First-principles data

Formula, Space group, Case, measured, Method, Remark, Volume [Å³ per atom]
Mo2NiCuAl6, Amm2, -, -, PET-OMat-S (machine-learned potential), -, 14.3
Cs4IrS4, C2/m, -, -, PBEsol, not the ground state, 34.2
C32H22CuN8O4S4, P1, at 2 GPa, "C32H22CuN8O4S4 (P1) at ambient pressure: volume = 11.68 Å³/atom (293 K, diffraction)", HSE06+D3(BJ), doubtful: the cell isn't fully relaxed, 10.0
hexagonal MgB2, -, -, volume = 9.68 Å³/atom (diffraction), LDA, -, 9.4
Ga4As3Bi, P-43m, -, -, GFN1-xTB (tight binding), -, 27.3
MgZn4Se2Te3, R3m, -, -, HSE06, -, 27.4
HgB4O7, Cmcm, -, -, MS1, -, 8.4
SrCoNiP2, F222, I-4m2 order, -, MACE-MPA-0 (machine-learned potential), -, 17.0
perovskite BaSnO3, -, at 2 GPa, BaSnO3 (Pm-3m) at ambient pressure: volume = 13.87 Å³/atom (diffraction), PBEsol, -, 13.9
Au2Ag6P, Immm, -, -, r2SCAN, -, 17.2
SrSiO3, Pm-3m, -1.5% biaxial strain in the (001) plane, "unstrained SrSiO3 (C2/c): volume = 14.92 Å³/atom (293 K, diffraction)", rSCAN, -, 9.7
Ta5Sn3, I4/mcm, -, -, r2SCAN, -, 19.1
MgLaIrGe2, I-4m2, +3.6% uniaxial strain along [001], -, HSE06, -, 19.8
B1 VC, -, -, volume = 9.14 Å³/atom (diffraction), r2SCAN, -, 8.9
Pt5PdS12, C2/m, -0.8% uniaxial strain along [100], -, rev-vdW-DF2, -, 19.2
Ti2IrGa3, R-3m, -, -, PBEsol, -, 15.0
La2Pt2CuAuZn4, P-4m2, +1.5% uniaxial strain along [110], -, PBEsol, -, 18.9
LaYbH2O4, Pm, -, -, PBEsol, -, 11.5
C6H18Cl4P2Si, P2_1/c, at 2 GPa, "C6H18Cl4P2Si (P21/c) at ambient pressure: volume = 11.17 Å³/atom (120 K, diffraction)", rVV10, -, 9.9
B2 PdAl, Pm-3m, -0.8% biaxial strain in the (001) plane, -, MS-PBEl, "doubtful: the k-mesh, or the interpolation on it, may be too coarse", 14.2
Cd8Se5STe2, F222, -, -, PBEsol, -, 23.1
CaZrSeO6, P312, -1.6% biaxial strain in the (11-20) plane, -, PBEsol, -, 12.6
BaIrRhO6, P-31c, -, -, r2SCAN, -, 15.0
MgCdSe2, P-3m1, -, -, r2SCAN-L, -, 21.9
InGaAl5P7, R3m, +1% biaxial strain in the (0001) plane, -, PET-OMat-S (machine-learned potential), -, 21.9
MnPdPtO6, P-31c, spins ferromagnetic, -, rev-vdW-DF2, -, 11.3
Sc6MgZnO2, Fm-3m, -, -, HSEsol, -, 16.7
LiSc4Ru2, R-3m, -, -, r2SCAN, -, 18.9
A15 V3Al, -, -, -, PET-MAD-S 1.6 (machine-learned potential), -, 13.7
C6H6F8O6, C2/c, at 1 GPa, "C6H6F8O6 (C2/c) at ambient pressure: volume = 11.06 Å³/atom (293 K, diffraction)", PET-OMat-S+D3(BJ) (machine-learned potential), doubtful: it relaxed to a cell whose proportions differ from the given one's by over 8%, 9.9
In3GaN4, I-42m, -, -, HSE06, -, 14.4
C5H12Cl2N4OZn, P-1, -, "volume = 11.14 Å³/atom (100 K, diffraction)", r2SCAN+D3(BJ), -, 10.3